First-principles data

At the HSE06 level, S2N2 (space group P2_1/c) shows a computed bandgap of 3.82 eV.

According to PBEsol+DMFT at 600 K, Mn2SiO4 (space group I-42d) (double counting: following, kelvin: 600) has a proportion of states on the magnetic ions at the poorer edge of the DMFT band gap, defined as 0 if the gap is absent or set by a broad band of 0.0 % and a mean long-time local moment on manganese in dynamical mean-field theory of 4.8 μB.

At the PBE level, Eu4H2O3 (space group P-3m1) shows an E_f of -1.97 eV per atom.

At the HSE06 level, α-BeSO4 shows a computed lowest direct bandgap of 9.35 eV.

At the HSE06 level, GdAlO3 perovskite (space group Pnma) shows an atomic volume of 10.3 Å³/atom. Measurements on GdAlO3 (Pnma) find a volume of 10.38 Å³/atom (295 K, diffraction).

At the HSE06 level, AuCOCl (space group Cmcm) shows a computed lowest direct bandgap of 3.80 eV.

According to r2SCAN+U, Mn7V2O10 (space group P-1) has a computed bandgap of 1.12 eV.

According to r2SCAN, LaAg3O4 (space group Pm-3n) has an atomic volume of 14.3 Å³/atom.

According to r2SCAN, SrHgIn3 (space group I4mm) has an E_f of -0.43 eV per atom.

At the r2SCAN+U level, Ba2UTiO6 (space group Immm) shows an E_f of -3.42 eV per atom.

At the r2SCAN level, Lu2U3O10 (space group C2/m) shows an E_f of -3.73 eV per atom.

According to r2SCAN+rVV10, KCoBr3 (space group R-3c) has a net magnetic moment μ of 0.00 Bohr magnetons per atom.

According to r2SCAN, LaLuOs4B4 (space group F222) has a modulus of rigidity (G) of 55 GPa and an elastic modulus (E) of 151 GPa.

According to r2SCAN, CrAlP2 (space group I-42d) has a site magnetic moment (max.) of 2.83 μB, a spontaneous magnetization of 0.43 T, a magnitude of the spin polarization at the Fermi level of 100 % and an energy of the lowest non-ferromagnetic order relative to the ferromagnetic state of 83 meV per magnetic atom.

According to r2SCAN+U, CeCoPa2O8 (space group P42/nnm) has a theoretical density of 8.64 g/cc and a signed distance to the hull of all other phases (positive above) of 3 meV per atom.

According to r2SCAN+U, VOF2 (space group Cc) has a net magnetic moment μ of 0.00 Bohr magnetons per atom.